compound; space group; system; theory; result; measured
Ta2NbPt; P4/mmm; -; r2SCAN; "density 15.79 g/cm³; mean distance to the nearest neighbour 2.816 Å; lattice constant a 4.451 Å; lattice constant c 3.450 Å; mean distance from the Pt site to its 8 nearest neighbours 2.816 Å"; -
SrCdC2N4; R-3m; 2/2 superlattice; PBEsol; "density 3.897 g/cm³; mean distance to the nearest neighbour 1.548 Å; lattice constant a 3.732 Å; lattice constant c 59.37 Å; mean distance from Cd to its 6 nearest neighbours 2.423 Å; mean distance from Sr to its 6 nearest neighbours 2.551 Å"; -
YScB4; Pmmm; 1/1 superlattice; r2SCAN; "density 4.401 g/cm³; mean distance to the nearest neighbour 2.084 Å; lattice constant a 3.220 Å; lattice constant b 3.704 Å; lattice constant c 5.604 Å; mean distance from Sc to its 12 nearest neighbours 2.603 Å"; -
InGaTe2I2; P1; -; rVV10; "density 5.104 g/cm³; mean distance to the nearest neighbour 2.698 Å; mean distance from In to its 4 nearest neighbours 2.845 Å; mean distance from Ga to its 4 nearest neighbours 2.717 Å"; -
Ta2Ti; I4/mmm; -; PBEsol; "density 13.15 g/cm³; mean distance to the nearest neighbour 2.805 Å; lattice constant a 3.288 Å; lattice constant c 9.577 Å; mean distance from the Ti site to its 8 nearest neighbours 2.835 Å"; -
BaCaAu2Bi2; P-3m1; -; r2SCAN; "density 9.201 g/cm³; mean distance to the nearest neighbour 3.034 Å; lattice constant a 4.851 Å; lattice constant c 8.760 Å; mean distance from the Bi site to its 3 nearest neighbours 2.822 Å"; -
RbLaO2; R-3m; -; PBEsol; "density 5.517 g/cm³; mean distance to the nearest neighbour 2.576 Å; lattice constant a 3.711 Å; lattice constant c 19.41 Å; mean distance from the Rb site to its 6 nearest neighbours 2.971 Å"; a = 3.739, c = 19.64 Å (diffraction)
CoB; Cmcm; -; r2SCAN; "density 7.585 g/cm³; mean distance to the nearest neighbour 1.944 Å; lattice constant a 2.841 Å; lattice constant b 7.134 Å; lattice constant c 3.014 Å; mean distance from the Co site to its 7 nearest neighbours 2.099 Å"; CoB (Pnma): density = 7.25 g/cm³ (single crystal, 291 K, specific gravity)
In3BPSb3; R3m; -; r2SCAN; "density 5.481 g/cm³; mean distance to the nearest neighbour 2.535 Å; lattice constant a 4.289 Å; lattice constant c 42.87 Å; mean distance from the P site to its 4 nearest neighbours 2.590 Å"; -
CaAgPO4; I-4; -; PBEsol; "density 3.538 g/cm³; mean distance to the nearest neighbour 1.761 Å; lattice constant a 5.406 Å; lattice constant c 7.801 Å; mean distance from the P site to its 4 nearest neighbours 1.553 Å"; -
KTlS; P3m1; -; r2SCAN; "density 4.761 g/cm³; mean distance to the nearest neighbour 2.928 Å; lattice constant a 4.255 Å; lattice constant c 6.130 Å; mean distance from the K site to its 3 nearest neighbours 3.066 Å"; -
In2Ga4AsP3Sb2; C2; -; r2SCAN; "density 5.062 g/cm³; mean distance to the nearest neighbour 2.477 Å; lattice constant a 5.841 Å; lattice constant b 17.69 Å; lattice constant c 5.841 Å; β of the conventional cell 90.43 °"; -